DFT results

[AM05] MgZnO2 (P3m1), (0001) in-plane biaxial strain of -1.2%: calculated band gap Eg = 1.5 eV [lab value: MgZnO2 (alloy, P63mc): band gap 4.5 eV (film)]
[GFN1-xTB (tight binding)] Ge5Si3 (Cm): calculated band gap Eg = 0.2 eV
[r²SCAN+rVV10] ZrPtSe4 (P2/m), sheared by +2.25% between the [001] and [010] axes: calculated band gap Eg = 0.3 eV
[GGA-PBEsol] CaNi2Ge2 (I4/mmm), at the lattice parameters of CaNi2Si2: calculated band gap Eg = 0.0 eV